Computed values

According to HSE06, MgAl2SnSb4 (I-4) has a calculated electronic band gap of 0.87 eV.
According to HSE06, tetragonal Tl2PbTeCl2 (I4/mmm) has a calculated electronic band gap of 1.52 eV.
At the PBEsol level, ScHfB4 (C2/m) shows a calculated electronic band gap of 0.00 eV.
At the PBEsol level, tetragonal Ba2Re2O9 (P4/nmm) shows a calculated electronic band gap of 2.36 eV.
At the r²SCAN level, monoclinic Sc2Si4O11 (C2) shows a calculated electronic band gap of 5.02 eV.
According to HSE06, monoclinic TlCuHfS3 (P21/m) has a calculated electronic band gap of 1.57 eV.
According to HSEsol, monoclinic SrCaYInTe4 (P2/m) has a calculated electronic band gap of 0.98 eV.
According to r²SCAN, orthorhombic Mg2MnAu3Sb3 (Imm2) has a calculated electronic band gap of 0.00 eV.
At the r2SCAN+U level, tetragonal Sr6PbFe4O10Cl6 (P4/mmm) shows a calculated electronic band gap of 1.93 eV.
At the r²SCAN level, trigonal BaCa2Cd6P6 (P-31m) shows a calculated electronic band gap of 1.21 eV.
According to r2SCAN+rVV10, orthorhombic CdZnAsI (Pna21) has a calculated electronic band gap of 1.47 eV.
At the HSE06 level, monoclinic praseodymium borate (P21/m) (remark: 4f levels left out) shows a calculated electronic band gap of 5.98 eV.
At the HSE06 level, K6Ta3Nb3O12(BO3)4 (Pm) shows a calculated electronic band gap of 3.77 eV.
At the HSE06 level, MoO3-II (P21/m) shows a calculated electronic band gap of 3.30 eV. When MoO3 (orthorhombic alpha-MoO3, Pnma) is measured, the band gap is 3.2 eV.
According to HSE06, trigonal Si4C4O (P-3m1) has a calculated electronic band gap of 2.62 eV.
According to r2SCAN+rVV10, monoclinic BaPdP (P21/c) has a calculated electronic band gap of 0.20 eV.
At the r2SCAN+U level, cubic magnesium tungsten oxide (P-43m) shows a calculated electronic band gap of 5.04 eV. When MgWO4 (P2/c) is measured, the optical gap is 4.17 eV (at an unstated temperature, by ultraviolet–visible spectroscopy, on a sample made by solid-state reaction).
According to HSE06, monoclinic VS3 (P21/m) has a calculated electronic band gap of 1.54 eV.
At the r²SCAN level, orthorhombic TlBa2LaTi4O12 (Amm2) shows a calculated electronic band gap of 1.20 eV.
According to r2SCAN+rVV10, orthorhombic bismuth pyrotitanate (Ima2) has a calculated electronic band gap of 2.96 eV. Measurements on Bi2Ti2O7 (Fd-3m) find a band gap of 3.0 eV.
According to HSE06, orthorhombic PmCu2BS4 (Ama2) (remark: 4f levels left out) has a calculated electronic band gap of 1.69 eV.
At the TASK level, cubic BeIn6As4Se4 (F-43m) shows a calculated electronic band gap of 1.76 eV.
At the r²SCAN level, monoclinic Be2VBO6 (C2) shows a calculated electronic band gap of 2.33 eV.
At the DD-r2SCANH with spin-orbit coupling level, tetragonal GaBF4 (I-42m) shows a calculated electronic band gap of 8.31 eV.